DFT results

1. ZrGeSi2O8 (C2, no. 5), -4.5% (100) biaxial strain, out-of-plane dimension fixed: GGA-PBEsol ΔE vs. the undeformed cell 6.357 meV/atom, mean biaxial stress (tension positive) -1.174 GPa
2. TaTiGe2 (Immm, no. 71): SCAN (remark: doubtful: it includes the strain energy of another functional's geometry) E_form -0.4 eV/atom
3. Cu3Ga2AlO6 (C2/m, no. 12): SevenNet-0 (machine-learned potential) E_form -1.6 eV/atom
4. YBiV2O8 (I-4m2), +3% biaxial strain in the (110) plane: GW (G0W0 from PBEsol) calculated bandgap 4.4 eV; vs expt.: unstrained Bi0.5Y0.5VO4 (alloy, I41/amd): band gap = 2.7 eV (diffuse reflectance onset)